First-principles data

Compound	Symmetry	System	experiment	Theory	Remark	Result
B2 C3 O3 Zn6	#25	at 6 GPa	-	DFT-LDA	-	calculated band gap 0.00 eV
MgCdZn2O4	P3m1	-	-	SevenNet-l3i5 (machine-learned potential)	-	bulk modulus 114 GPa
In3AlO6	R3	-	-	revTPSS	doubtful: it includes the strain energy of another functional's geometry	formation energy -1.92 eV/atom
Sn5S9Se	-	sheet, +3% biaxial strain in its plane	-	DFT (PBEsol)	-	mean distance to the nearest neighbour 2.603 Å; height between the outermost atoms 3.108 Å; shortest distance from Se to its first shell of neighbours 2.707 Å; longest distance from Se to its first shell of neighbours 2.726 Å
HgPbS2	P4/mmm	-	-	DFT (PBEsol)	-	lowest optical phonon at the zone centre (negative if imaginary) 31.27 cm⁻¹
Bi4Sb2Te9	C2/m	-3% uniaxial strain along [010]	-	PBE+D3(BJ)	-	volume 32.6 Å³/atom
beta-antimony dioxide	-	-	SbO2 (Pna21): band gap 3.26 eV (powder, UV-vis absorption at room temperature)	mBJ	-	calculated smallest direct gap 3.044 eV
Al2 Ga1 P3	#9	-1.5% biaxial strain in the (001) plane	-	GFN1-xTB (tight binding)	-	energy relative to the unstrained cell 4.613 meV/atom; mean in-plane stress, positive in tension -2.392 GPa
C2 Ta1 W1	#123	+1.5% biaxial strain in the (001) plane, other dimensions held	-	DFT (PBE)	-	density of states within about 0.2 eV of the Fermi level 0.412 states/eV per atom; mean Fermi velocity 8.127 10⁵ m/s
ordered GeS₀.₂₅Te₀.₇₅	#6	+1.5% biaxial strain in the (001) plane	-	HSE06@PBE	doubtful: the k-points may have missed a band edge, or a crossing of bands	calculated band gap 0.77 eV
Hg6 Se1 Te6 Zn1	#160	-1% biaxial strain in the (0001) plane	-	DFT (PBE)	-	volume 34.6 Å³/atom
BaHgGeSe4	Ama2	+3.6% shear strain between [001] and [010]	-	DFT (PBE)	-	hole mass (harmonic mean over directions) 0.812 m_e; energy relative to the unstrained cell 2.259 meV/atom; shear stress 0.639 GPa
Al1 B1 N1 P1	#160	-	-	DFT (PBEsol)	-	lowest optical phonon at the zone centre (negative if imaginary) 194.3 cm⁻¹; mean electronic relative permittivity 7.305
germanium-I	-	-	volume 22.63 Å³/atom (298 K, diffraction)	r2SCAN meta-GGA	-	volume 22.9 Å³/atom
manganous chloride	#12	+2.4% biaxial strain in the (001) plane, other dimensions held	-	rev-vdW-DF2	-	calculated band gap 1.83 eV
α-elemental tin	#227	-	volume 34.19 Å³/atom (diffraction)	MACE-MPA-0 (machine-learned potential)	-	volume 35.8 Å³/atom
Al1 As1 In2 P2	#156	-	-	DFT (PBEsol)	-	transverse speed of sound in a polycrystal 2.735 km/s; elastic Debye temperature 312.6 K
GeCrTe3	-	sheet, +3.2% biaxial strain in its plane	-	DFT (PBE)	-	net magnetic moment 0.60 μB/atom
C1 I1 Y1	-	two-dimensional (2D) nanosheet, +0.75% uniaxial strain along a shortest lattice vector	-	DFT (PBEsol)	-	transverse strain in the plane -0.113 %
Bi3 S1 Sb1 Te5	#1	-	-	PBE+D3(BJ)	doubtful: it relaxed to a cell whose proportions differ from the given one's by over 8%	volume 31.8 Å³/atom
Bi2 O1 Te2	-	two-dimensional (2D) nanosheet	-	HSE06@PBE	-	calculated band gap 1.45 eV
TaNbN2	Imm2	-	-	SCAN	-	density of states within about 0.2 eV of the Fermi level 0.049 states/eV per atom
ordered Mo₀.₂₅W₀.₇₅S₂	#44	-0.8% biaxial strain in the (001) plane	-	PBE+D3(BJ)	-	longest distance from Mo to its first shell of neighbours 2.408 Å; strain normal to the (001) plane 0.210 %
fluorite-type silicon(IV) oxide	-	-	SiO2 (P3221): volume 13.03 Å³/atom (diffraction)	PET-OMAD-S (machine-learned potential)	-	volume 7.8 Å³/atom
In2 Pd3	#166	-	-	DFT (PBE)	-	density 10.21 g/cm³; mean distance to the nearest neighbour 2.733 Å; lattice constant a 4.625 Å; lattice constant c 14.46 Å; mean distance from the Pd site to its first shell of neighbours 2.897 Å
Ga1 N4 Sc2 Y1	#139	-	-	GW (G₀W₀@PBE)	-	calculated band gap 1.35 eV
Ag1 Br6 In1 Rb2	#225	+2.4% biaxial strain in the (001) plane	-	DFT (PBEsol)	-	calculated band gap 0.21 eV
La2AlAs3	P-6m2	on the lattice of Y2AlAs3	-	r2SCAN meta-GGA	-	density of states within about 0.2 eV of the Fermi level 0.527 states/eV per atom
Al1 H8 N4 Rb1	#85	-	-	r2SCAN meta-GGA	-	calculated smallest direct gap 3.808 eV
ordered Cd₀.₅Zn₀.₅O	#156	at 5 GPa	-	AM05	-	lowest optical phonon at the zone centre (negative if imaginary) 51.50 cm⁻¹
InGaS2	P3m1	-	-	r2SCAN+D3(BJ)	-	mean electron effective mass 0.20 m_e
Al1 In1 N8 Sc6	#10	-0.5% uniaxial strain along [010]	-	DFT (PBE)	-	calculated smallest direct gap 0.603 eV